## Cs2CrO4 (Pnma)
r2SCAN results
a-axis lattice constant: 8.471 Å
lattice parameter b: 6.309 Å
lattice parameter c: 11.211 Å
expt.: a = 8.363, b = 6.226, c = 11.135 Å (diffraction, on the paper's own axes)

## tetragonal Ba3 Cl1 In1 S4 (I4/mcm, tetragonal)
PBE+D3 results
a-axis lattice constant: 8.303 Å
lattice parameter c: 14.403 Å
expt.: a = 8.361, c = 14.381 Å (296 K, diffraction)

## BaSrTi2O6 (Fm-3m)
revTPSS results
a-axis lattice constant: 7.915 Å

## orthorhombic Ba3 Er2 P4 S16 (Pbcn, orthorhombic)
optB88-vdW results
a-axis lattice constant: 19.113 Å
lattice parameter b: 10.257 Å
lattice parameter c: 12.614 Å
expt.: a = 19.078, b = 10.241, c = 12.568 Å (293 K, diffraction, on the paper's own axes)

## CdI2-type CoBr2
r2SCAN results
a-axis lattice constant: 3.747 Å
lattice parameter c: 6.400 Å
expt.: a = 3.728 Å (CdI2 type)

## half-Heusler ZrNiSn
PBE0 results
a-axis lattice constant: 6.094 Å
expt.: a = 6.11 Å (half-Heusler, MgAgAs type)

## Heusler Co2VGa
PBEsol results
a-axis lattice constant: 5.684 Å
expt.: a = 5.782 Å (diffraction)

## tetragonal Ag2 Gd1 (I4/mmm, tetragonal)
optB88-vdW results
a-axis lattice constant: 3.772 Å
lattice parameter c: 9.324 Å
expt.: a = 3.728, c = 9.296 Å (MoSi2 type, X-ray diffraction)

## D019 Mg3Cd
r2SCAN results
a-axis lattice constant: 6.246 Å
lattice parameter c: 5.037 Å
expt.: a = 6.273, c = 5.08 Å (hexagonal)

## orthorhombic Ba2 In1 Se5 Y1 (Cmc21, orthorhombic)
r2SCAN+D3 results
a-axis lattice constant: 4.267 Å
lattice parameter b: 18.824 Å
lattice parameter c: 13.332 Å
expt.: a = 4.252, b = 18.74, c = 13.271 Å (153 K, diffraction, on the paper's own axes)

## cubic EuTiO3
r2SCAN results
a-axis lattice constant: 3.899 Å
expt.: a = 3.897 Å (perovskite, cubic or pseudocubic cell)

## Na2In2GeS6 (Cc)
r2SCAN+D4 results
a-axis lattice constant: 12.185 Å
lattice parameter b: 7.801 Å
lattice parameter c: 12.324 Å
unit-cell angle β: 109.02 deg
expt.: a = 12.165, b = 7.821, c = 12.236 Å (single crystal, 293 K, single-crystal X-ray diffraction, on the paper's own axes)